According to DFT-PBE, TlAu3O2 [P-3m1] has a formation energy per atom of -0.13 eV per atom.

According to DFT-PBEsol, Mg2GeSnN4 [Pc] (+2% biaxial strain in the (001) plane) has an average electron effective mass of 0.18 m0.

At the DFT (LDA) level, beta-lithium metagallate shows a mean atomic volume of 10.3 Å^3/atom. In experiments on it, the volume is 10.75 Å³/atom (diffraction).

According to DFT-PBE, Si2CGe [P3m1] (+0.8% biaxial strain in the (11-20) plane) has an electronic DOS in a window of about ±0.2 eV centered on the Fermi energy of 0.186 states/eV per atom.

According to DFT-PBEsol, KLiBi2O6 [R3] has a formation energy per atom of -1.19 eV per atom.

According to DFT-PBE, Cd6TeS3Se2 [Cm] (remark: doubtful) has a hole effective mass (harmonic mean over directions) of 0.253 m0.

According to DFT-PBE, BaSrHf2O6 [P4/mmm] (+1.5% shear strain between [110] and [001]) (remark: doubtful) has a hole effective mass (harmonic mean over directions) of 1.271 m0.

At the MS2 level, CdHgZn3S5 [R3m] shows a theoretical direct gap Eg,dir of 1.042 eV.

According to LAK, Re2S2SeTe [P3m1] has an electronic DOS in a window of about ±0.2 eV centered on the Fermi energy of 0.462 states/eV per atom, a spin polarization P close to the Fermi level of 26.15 % and a highest spin magnetic moment among all atomic sites of 1.107 μ_B.

At the PBE+D3(BJ) level, Mo3ReS4Se4 [P3m1] shows an a of 3.197 Å, a c-axis length of 24.75 Å, a mass per unit volume of 6.961 g/cm^3, a mean nearest-neighbor separation of 2.450 Å, a shortest Mo nearest-neighbour distance of 2.402 Å and a maximum distance from Mo to its first-shell neighbors of 2.519 Å.

According to DFT (LDA), Ta2VC3 [Immm] (+0.75% biaxial strain in the (100) plane) has a maximum distance from Ta to its first-shell neighbors of 2.205 Å and a strain perpendicular to the (100) plane of -0.469 %.

At the PET-MAD-S 1.6 (machine-learned potential) level, Na2TlBC2 [P-6m2] shows a minimum optical phonon frequency ω_min at the Γ point (imaginary modes negative) of -139.0 1/cm.

At the PBE0@PBE level, Sr3ZrHf2O9 [P4/mmm] (+3% biaxial strain in the (001) plane) shows a theoretical direct gap Eg,dir of 6.207 eV.

According to PBE0@PBE, WMo3Te8 [P-6m2] has a theoretical direct gap Eg,dir of 2.128 eV.

At the DFT-PBE level, W2Co21B6 [Fm-3m] shows a mean atomic volume of 9.8 Å^3/atom. In the lab, W2Co21B6 (Fm-3m) shows a volume of 9.97 Å³/atom (diffraction).

According to Stillinger-Weber (force field), Cd7ZnS8 [P3m1] (+1.6% biaxial strain in the (11-20) plane) has a ΔE vs. the undeformed cell of 5.195 meV/atom and an average in-plane stress (σxx + σyy)/2 (tensile > 0) of 2.111 GPa.

According to GW (G0W0 from PBE), alpha-aluminum trihydride (-2.25% biaxial strain in the (10-10) plane, other dimensions held) has a theoretical energy gap of 4.83 eV. Measurements on unstrained AlH3 (R-3c) find an optical gap of 3.72 eV (powder, UV-vis diffuse reflectance absorption edge).

According to DFT (LDA), Mg3CO [Cmme] (at 4 GPa) has an electronic DOS in a window of about ±0.2 eV centered on the Fermi energy of 0.091 states/eV per atom.

At the DFT-PBE level, CdZnGa4O8 [F-43m] (remark: doubtful) shows a hole effective mass (harmonic mean over directions) of 1.949 m0.

At the PET-OMat-S (machine-learned potential) level, Mn2Cu2GeSb [Pmm2] (+1% biaxial strain in the (100) plane) shows a mean atomic volume of 15.8 Å^3/atom.

At the MACE-MPA-0 (machine-learned potential) level, Ta2CrC3 [Immm] (+2% biaxial strain in the (001) plane) shows a mean atomic volume of 10.6 Å^3/atom.

At the DFT-PBE level, lithium iodate [P6_3] (-2% biaxial strain in the (0001) plane) shows a static dielectric constant of 8.3. When unstrained LiIO3 (P63) is measured, the static permittivity is 6.6 (for longitudinal-wave transducer element).

According to DFT-PBEsol, Ti5Al2C3 [R-3m] has a mean atomic volume of 12.9 Å^3/atom.

At the DFT-PBE level, NbVN2 [P4/mmm] shows a mean atomic volume of 10.0 Å^3/atom.

According to WC, RuCo [P3m1] has an electronic DOS in a window of about ±0.2 eV centered on the Fermi energy of 1.008 states/eV per atom, a spin polarization P close to the Fermi level of -10.73 % and a highest spin magnetic moment among all atomic sites of 1.389 μ_B.

According to GFN1-xTB (tight binding), B4SbP3 [P-43m] (+3% biaxial strain in the (110) plane) has a theoretical direct gap Eg,dir of 1.270 eV.

At the DFT-PBEsol level, CsSi [I41/acd] (+1.5% biaxial strain in the (100) plane) shows a hole effective mass (harmonic mean over directions) of 1.206 m0, a ΔE vs. the undeformed cell of 1.300 meV/atom and an average in-plane stress (σxx + σyy)/2 (tensile > 0) of 0.401 GPa.

At the DFT-PBEsol level, Mn2SSe [P-6m2] (-2% uniaxial strain along [1-100]) (remark: doubtful) shows an electronic DOS in a window of about ±0.2 eV centered on the Fermi energy of 0.234 states/eV per atom.

At the DFT-PBE level, BaGaAlTe4 [I222] shows a theoretical direct gap Eg,dir of 1.108 eV.

At the DFT-PBEsol level, zirconium(III) nitride [P6_3/mmc] (-4.5% biaxial strain in the (0001) plane) (remark: without LO-TO splitting) shows an ω_max(Γ) of 645 1/cm.

According to MACE-MPA-0 (machine-learned potential), Mg2SiO4 [P-3m1] (+2% uniaxial strain along [0001]) has a ΔE vs. the undeformed cell of 3.931 meV/atom and a σ_uniaxial (tensile > 0) of 5.848 GPa.

According to DFT-PBE, LiBaBi [P-62m] (+1% uniaxial strain along [0001]) (remark: without LO-TO splitting) has an ω_max(Γ) of 237 1/cm.